Simulation summary

Sr(OH)2·H2O in Pmc21 was studied in HSE06, where its theoretical lowest direct bandgap equals 6.36 eV.
Within r²SCAN+U, Li2Mo4O13 in P-1, triclinic is found to have a theoretical lowest direct bandgap of 2.64 eV.
wurtzite BP in P63mc, hexagonal was studied in AFQMC on the volume (with the RPA's size correction), where its bulk modulus from auxiliary-field quantum Monte Carlo equals 170.6 GPa, its AFQMC atomic volume equals 11.66 Å³/atom and its auxiliary-field quantum Monte Carlo correction to the volume equals -0.2 %. Measurements on BP (F-43m) find a bulk modulus of 173 GPa and a volume of 11.68 Å³/atom (diffraction).
a (1 2 0)-oriented BiGaO4 surface in P2/c, monoclinic was studied in r2SCAN, where its E_surf equals 1.16 J/m2.